With revPBE, we obtain for Mg2BiSbN4 (I-4m2) a volume of 13 Å³/atom. With r2SCAN, we obtain for a (11-20)-oriented surface of Si2CGe (P3m1) (8.5 Å film) (remark: doubtful: it includes the strain energy of another functional's geometry) a surface formation energy of 0.3 J/m2. Calculations on chalcopyrite InCuS2 (I-42d) with MACE-MPA-0 (machine-learned potential) yield a volume of 22 Å³/atom. In the lab, it shows a volume of 21.20 Å³/atom (diffraction). Calculations on a sheet of Al4Ga2Te3Se3 with PBE (remark: doubtful) yield an E_vac − E_VBM of 5.3 eV. Calculations on a (11-20)-oriented surface of ordered In0.5Ga0.5N (P3m1) (8.5 Å film) with PBE yield a surface formation energy of 1.2 J/m2. Calculations on a (100)-oriented surface of BiLiSeTe (Pmn21) (8.9 Å film) with PBEsol yield an E_vac − E_VBM of 4.9 eV. With r2SCAN, we obtain for the (0001) surface of Lu (P63/mmc) (21.9 Å film) a density of electronic states g(E) within roughly 0.2 eV on either side of the Fermi level of 1.976 states/eV per atom. With MACE-MPA-0 (machine-learned potential), we obtain for ordered InP0.25Sb0.75 (Amm2) a volume of 34 Å³/atom. With LDA, we obtain for an As_S center (site 1 of 3) in ZnS (R3m) (1 in 12) (remark: doubtful: the moment doesn't fit the electron count, so bands are partly filled on this k-mesh) a net magnetic moment of the simulation cell (spin only) of 0.556 μB and a maximum atom-resolved spin moment of 0.113 μB. Calculations on SnMnO3 (R3c) with r2SCAN (remark: doubtful) yield a density of electronic states g(E) within roughly 0.4 eV on either side of the Fermi level of 0.036 states/eV per atom. With PBEsol, we obtain for a neutral V_Sr center in Ni2HfSrSb2 (R3m) (24-atom cell, from the pure elements) a defect formation energy of 2.7 eV. With PBEsol, we obtain for the (110) surface of half-Heusler ScAuSn (F-43m) (6.8 Å film) a surface formation energy of 1.5 J/m2. Calculations on WTe2 (Pmn21) with PBE+D3(BJ) yield an E_form of -0.1 eV/atom. As measured, WTe2 (Pmn21) has a formation enthalpy of -38 kJ/mol (single crystal, 298.15 K, fluorine combustion calorimetry). Calculations on a neutral C interstitial in SnSi5C6 (Cm) (24-atom cell, from the pure elements) with PW91 (remark: doubtful: it includes the strain energy of another functional's geometry) yield a defect formation energy of 5.4 eV. Calculations on a Hf_Ti center in TiSi (Cmmm) (1 in 16) with PBEsol yield a substitution energy E_sub of 0.3 eV. Calculations on the (100) surface of TiNiSi2 (Pmn21) (5.7 Å film) with PBEsol yield a density of electronic states g(E) within roughly 0.2 eV on either side of the Fermi level of 0.721 states/eV per atom.